Calculated properties

In experiments on B6P (R-3m), the formation enthalpy is -129.7 kJ/mol (298 K, from white phosphorus; uncertainty up to 25 kcal/mol; assumed Debye temperature used, vapour equilibrium). With HSE06+D3, we obtain for B₆P in R3̄m, no. 166 a formation energy per atom of -0.3 eV atom⁻¹.

When BaSnO3 (Pm-3m) is measured, a = 4.108 Å (cubic perovskite). Calculations on cubic BaSnO₃ in Pm3̄m, no. 221 with revPBE yield a lattice parameter along the a axis of 4.204 Å.

With r²SCANh, we obtain for C15 LaRh₂ in Fd3̄m, no. 227 a formation energy per atom of -0.8 eV atom⁻¹.

With rVV10, we obtain for Fe₄O₅ (iron oxide) in Cmcm, no. 63 a computed band gap Eg of 0.0 eV.

In the lab, PbS (Fm-3m) shows a C44 of 25 GPa (single crystal). Calculations on B1 PbS with vdW-DF-cx yield an elastic modulus C33 of 152 GPa, an elastic modulus C44 of 18.8 GPa and an elastic modulus C66 of 18.8 GPa.

In experiments on HoIr2 (Fd-3m), a = 7.49 Å (C15 Cu2Mg type). With r²SCAN+rVV10, we obtain for C15 HoIr₂ a lattice parameter along the a axis of 7.481 Å.

Experimentally, Rb4Ge(P2S6)2 (monoclinic) has a band gap of 3.0 eV. Calculations on Rb₄Ge(P₂S₆)₂ in C2/c, no. 15 with r²SCANh yield a computed band gap Eg of 3.2 eV.

In the lab, La2Ti2O7 (P21) shows a = 7.81, b = 5.55, c = 13.02 Å (X-ray diffraction, on the paper's own axes). With B3LYP, we obtain for La2Ti2O7 in P21 a lattice parameter along the a axis of 7.766 Å, a lattice parameter b of 5.668 Å, a unit-cell parameter c of 13.301 Å and a beta of 98.40 degrees.

In the lab, FeGe (P213) shows an ordered moment of 1 μB (for Fe). Calculations on B20 FeGe in P2₁3, no. 198 with vdW-DF-cx yield a Fe spin moment of 1.11 Bohr magnetons.

Measurements on TiOCl (Pmmn) find a band gap of 1.8 eV (bulk). With r²SCANh, we obtain for TiOCl in Pmmn a computed band gap Eg of 1.6 eV.

In experiments on Nb3Al (Pm-3n), a = 5.187 Å (experimental column of Table I). With vdW-DF-cx, we obtain for A15 Nb₃Al in Pm3̄n, no. 223 a lattice parameter along the a axis of 5.152 Å.

With PBE+D3, we obtain for Cr₂GaC (chromium gallium carbide) in P6₃/mmc, no. 194 a volume of 11 Å³/atom.

In the lab, FePt (P4/mmm) shows a = 2.719, c = 3.722 Å (ordered FePt, small tetragonal cell). Calculations on L10 FePt in P4/mmm, no. 123 with PBE yield a unit-cell parameter c of 3.765 Å.

As measured, KIO4 (I41/a) has a volume of 17.49 Å³/atom (diffraction). With r²SCAN0, we obtain for scheelite-type KIO₄ a volume of 17 Å³/atom.

Calculations on Li₂EuGeS₄ in I4̄2m, no. 121 with revPBE+D3 yield a formation energy per atom of -1.4 eV atom⁻¹.

In experiments on Nb3Sn (Pm-3n), the Debye temperature is 228 K (calorimetric). Calculations on A15 Nb3Sn in Pm-3n with AM05 yield a longitudinal acoustic velocity (vL) of 5.03 km/s, a S-wave velocity VS of 2.06 km/s and a Debye temperature θD of 264 K.

Calculations on IrO2 in P42/mnm with PBEsol yield a magnetic moment per atom of 0.0 Bohr magnetons per atom.

When CuO (C2/c) is measured, a = 4.695, b = 3.418, c = 5.133 Å (monoclinic (tenorite), 300 K, powder X-ray diffraction, on the paper's own axes). Calculations on tenorite (CuO) with r²SCAN0 yield a lattice parameter along the a axis of 4.557 Å, a lattice parameter b of 3.519 Å, a unit-cell parameter c of 5.125 Å and a beta of 97.19 degrees.

Calculations on CsH2PO4 in P21/m with HSEsol yield a Debye temperature θD of 249 K.

With HSEsol, we obtain for marcasite FeTe2 in Pnnm a computed smallest direct gap of 1.57 eV.

With revPBE, we obtain for pyrochlore La₂Hf₂O₇ in Fd3̄m, no. 227 (remark: the highest of several) a longitudinal optical phonon frequency at the Γ point of 610 cm^-1.

Measurements on PdSn2 (I41/acd) find a = 6.491, c = 24.353 Å (diffraction). Calculations on intermetallic PdSn₂ in I4₁/acd, no. 142 with r²SCAN+rVV10 yield a lattice parameter along the a axis of 6.503 Å and a unit-cell parameter c of 24.427 Å.

Experimentally, AuSn4 (η, PtSn4 type, Aea2) has a formation enthalpy of -39.5 kJ/mol. Calculations on η-AuSn4 in Ccce with LDA yield a formation energy per atom of -0.1 eV atom⁻¹.

Measurements on K2SO4 (Pnma) find a highest zone-centre phonon of 1146 cm⁻¹ (powder, Raman). Calculations on K2SO4 in Pnma with r²SCAN+rVV10 (remark: without LO-TO splitting) yield a top zone-centre optical mode of 1169 cm^-1.